First-principles data

Task: estimate the PBE result for GdScO3 in Pnma (-3% uniaxial strain along [100]).
Answer: computed band gap 3.17 eV

Q: What does SevenNet-l3i5 (machine-learned potential) give for Hg2SeTe in P2?
A: The bulk modulus is 8 GPa.

Q: What does GFN1-xTB (tight binding) give for GeSi5N8 in Pm, #6?
A: The computed smallest direct gap is 4.118 eV.

Q: What does PBEsol give for MgCdZn2S4 in P3m1?
A: The mean electron mass is 0.17 electron masses.

Q: What does PBE give for YIn2GaO6 in R3 (-2% uniaxial strain along [1-100])?
A: The mean electron mass is 0.25 electron masses.

Task: estimate the MEAM (force field) result for Co2Ni5Al7 in P2/m, #10.
Answer: volume 11.9 Å³ per atom

Q: What does PBE give for wurtzite CuCl?
A: The mean electron mass is 0.19 electron masses.
In the lab, CuCl (F-43m) shows an electron mass of 0.43 m_e (experimental value from a literature table).

Q: What does r²SCAN give for CaCdZn2O4 in Amm2, #38 ((010) plane strained biaxially by -1.5%)?
A: The hole mass (harmonic mean over directions) is 0.758 m_e.

Task: estimate the r²SCAN result for HgV2P4O14 in P-1 (-1% biaxial strain in the (010) plane).
Answer: net moment 0.19 μB per atom

Q: What does PBE give for WRe7 in Pmmm, #47 (ε_[100] = +3%, uniaxial)?
A: The density of states within about 0.2 eV of the Fermi level is 0.812 states/eV per atom.

Q: What does PBE0@PBE give for GeSi2N4 in P2_1/m, #11 ((001) plane strained biaxially by -2%)?
A: The computed band gap is 5.97 eV.

Task: estimate the PBEsol result for InAlPAs in Pmm2, #25.
Answer: hole mass (harmonic mean over directions) 0.185 m_e